First-principles data

PBE+D3(BJ) gives HfSeTe (P2/m) (remark: without LO-TO splitting) a highest zone-center phonon of 204 cm⁻¹. DFT (PBE) gives AlAsGaSb (R3m) a volume of 26.7 Å³ per atom. DFT (PBEsol) predicts that Mg3SeTe2 (Imm2) ((010) in-plane biaxial strain of +0.75%) has a lowest optical phonon at the zone centre (negative if imaginary) of 49.16 cm⁻¹. PBE+D3(BJ) gives 1T-TiSe2 (P-3m1) an elastic constant C13 of 18.10 GPa, an elastic constant C33 of 60.18 GPa, an elastic constant C44 of 22.06 GPa and a Poisson's ratio (Hill average) of 0.216. In the lab, it shows a C33 of 39 GPa and a C44 of 14.3 GPa (trigonal, single crystal, inelastic neutron scattering).